Simulation summary

LDA predicts that Ti2Pt2GeSn (space group R3m) has a calculated direct band gap of 1.122 eV.

HSE06+D3(BJ) predicts that Tl2Ga2Se3Te (space group R3m) (biaxially strained by +2.4% in the (0001) plane) has a calculated direct band gap of 0.349 eV, an energy relative to the unstrained structure of 8.366 meV atom⁻¹ and an average in-plane stress (tensile positive) of 1.929 GPa.

TPSS predicts that Pb2SeTe (space group R-3m) (biaxially strained by -3% in the (0001) plane) (remark: doubtful: the gap is so narrow that the bands may be crossed or inverted) has a calculated direct band gap of 0.492 eV. In the lab, unstrained PbSe0.5Te0.5 (alloy, Fm-3m) shows a band gap of 0.3 eV (300 K, optical gap).

AM05 predicts that Sr2Ta2O7 (space group Cmcm) (at 20 gigapascals) has a calculated direct band gap of 2.693 eV. As measured, Sr2Ta2O7 (Cmcm) at ambient pressure has a band gap of 4.5 eV.

TASK gives SiN2 (space group Pa-3) (+2.4% biaxial strain in the (001) plane, other dimensions held) a calculated direct band gap of 6.616 eV.

DSH gives TiGeSi2O8 (space group Immm) (biaxially strained by -1.6% in the (001) plane) a calculated direct band gap of 5.047 eV.

HSE12s predicts that AgCuHgSnTe4 (space group I-4) (at 2 GPa) has a calculated direct band gap of 0.419 eV.

DD-PBE0 predicts that Sc2BAlN4 (space group P3m1) has a calculated direct band gap of 3.968 eV.

HSE06 predicts that cubic Ca2Sn (uniaxial strain ε = -1% along [001]) has a calculated direct band gap of 1.187 eV. Experimentally, unstrained Ca2Sn (PbCl2 type, Pnma) has a band gap of 0.9 eV.

B1WC predicts that BiAlO3 (space group R-3) has a calculated direct band gap of 4.626 eV.

RS-DDH gives Ga5NP4 (space group I-4) (lattice parameters set to Al5NP4 values) a calculated direct band gap of 2.225 eV.

GW (G₀W₀@r2SCAN) gives Mg2ZnO3 (space group I4/mmm) (uniaxial strain ε = +1.2% along [110]) a calculated direct band gap of 5.750 eV.

r2SCAN0 predicts that Be2SSe (space group P-4m2) (uniaxial strain ε = +0.8% along [110]) has a calculated direct band gap of 4.580 eV.

LDA gives RbCd4P2As (space group P4/mmm) (remark: doubtful: the gap is so narrow that the bands may be crossed or inverted) a calculated direct band gap of 0.104 eV.

HSE12 predicts that trigonal Se (space group P3_121) (at 2 gigapascals) has a calculated direct band gap of 1.583 eV. Measurements on Se (P3221) at ambient pressure find a smallest direct gap of 1.95 eV (at an unstated temperature).

HSE06 predicts that LiTiRhSn (space group F-43m) has a calculated direct band gap of 2.096 eV.